Calculated properties

r2SCAN+U gives perovskite DyGaO3 (remark: 4f levels left out) a calculated energy gap of 4.78 eV. r2SCAN meta-GGA gives monoclinic AsZnZr2 [P2_1/m] an incompressibility of 130 GPa. r2SCAN meta-GGA predicts that the (10-12) surface plane of trigonal GdMg5Sb4 [P-3m1] has a work function Φ of 2.89 eV. r2SCAN meta-GGA predicts that Ti2CuGa [P4/mmm] has a calculated density of 6.37 g/cm^3, a signed distance to the hull of all other phases (positive above) of 28 meV atom⁻¹, a cohesive energy per atom of 4.37 eV/atom and a density of states at the Fermi level of 0.51 per eV per atom. r2SCAN meta-GGA predicts that the (010) surface plane of orthorhombic BaCuGdTe3 [Cmcm] has a surface energy σ of 0.46 J m⁻². r2SCAN meta-GGA predicts that the (10-10) surface plane of hexagonal InPrRh [P-62m] has a work function Φ of 2.93 eV. When FeNi3 (Pm-3m) is measured, the ordered moment is 3.1 μB (single crystal, for Fe, 300 K, atomically ordered, neutron scattering) and the saturation magnetisation is 1.265 T (300 K). r2SCAN meta-GGA gives awaruite (FeNi3) a max. atomic moment of 3.19 μB, a μ_0M_s of 1.43 T, a spin polarization ratio at the Fermi energy (absolute value) of 58 % and an energy by which FM order is favored over the best competing order of 101 meV per magnetic atom. HSE06 hybrid DFT gives tetragonal Mg5S4Se [I4/mmm] a calculated direct gap E_g^dir of 3.68 eV. Experiment gives Ca3Mn2O7 (Cmc21) a band gap of 1.29 eV (polycrystal, 295 K, diffuse reflectance). r2SCAN+DMFT at 600 K, paramagnetic gives tetragonal Ruddlesden–Popper Ca3Mn2O7 a largest unscreened (instantaneous) local moment along one axis within DMFT of 3.05 μB, a maximum persistent local moment μ_loc (one Cartesian component, paramagnetic DMFT) of 2.85 μB and a DMFT spectral gap in the paramagnetic state of 2.1 eV. r2SCAN meta-GGA gives monoclinic B2Ba2CaO6 [C2/m] a calculated density of 4.72 g/cm^3, a signed distance to the hull of all other phases (positive above) of -35 meV atom⁻¹ and a cohesive energy per atom of 6.34 eV/atom. r2SCAN+U gives monoclinic O6SnV2 [C2/m] a shear modulus μ of 109 GPa and a Young's modulus (Y) of 281 GPa. HSE06 hybrid DFT predicts that cubic AlNaO2 [Fd-3m] has a calculated energy gap of 2.87 eV.